Simulation summary

When rock-salt ytterbium monosulfide is calculated with HSE06+SOC, the calculated minimum direct band gap is 0.499 eV. When aluminum nitride (AlN) (Fm-3m) (+2% equibiaxial strain in (111), other strain components zero) is calculated with HSE06@PBE, the calculated minimum direct band gap is 6.312 eV. Experimentally, AlN (F-43m) has a smallest direct gap of 5.93 eV (film, spectroscopic ellipsometry). We ran TPSS on the barium bismuth tantalum oxide Ba2BiTaO6 (Pmm2) ((100)-plane biaxial strain: +1.5%) and found that its calculated minimum direct band gap is 2.339 eV. As measured, Ba2BiTaO6 (R-3) has a band gap of 3.2 eV (film, 40 nm, optical absorption). We ran rev-vdW-DF2 on indium(I) bromide (InBr) (Cmcm) (-1% uniaxial deformation along [100]) and found that its calculated minimum direct band gap is 1.267 eV. In the lab, unstrained InBr (Cmcm) shows a smallest direct gap of 2.33 eV (2 K, polarised reflection). When anatase-type tin dioxide is calculated with GGA-PBEsol, the calculated minimum direct band gap is 1.864 eV. Experimentally, SnO2 (P42/mnm) has a band gap of 3.6 eV (bulk). We ran B3LYP on GeSi3O8 (C2) (-1% uniaxial deformation along [001]) and found that its calculated minimum direct band gap is 6.943 eV. When 3R-MoS2 (R3m) is calculated with LDA (VWN), the calculated minimum direct band gap is 1.767 eV. When ZrSSe (P3m1) is calculated with HSE, the calculated minimum direct band gap is 2.072 eV. We ran GGA-PBEsol on CuPt-ordered GaAlAs2 (R3m) (-4.5% uniaxial deformation along [0001]) and found that its calculated minimum direct band gap is 0.385 eV. We ran GGA-PBEsol on Ba3AlPO7 (P63mc) and found that its calculated minimum direct band gap is 3.373 eV. When orthorhombic barium fluoride (Pnma) is calculated with HSE06@PBE, the calculated minimum direct band gap is 9.352 eV. Experimentally, BaF2 (fluorite, Fm-3m) has a smallest direct gap of 11.0 eV (single crystal, Γ15-Γ1 interband transition, above exciton peak, reflection spectra). When silica (SiO2) (C2) ((001)-plane biaxial strain: +1.5%) is calculated with HSE06@PBE, the calculated minimum direct band gap is 7.359 eV. When unstrained SiO2 (P42/mnm) is measured, the optical gap is 8.75 eV (single crystal, 290 K, optical absorption threshold).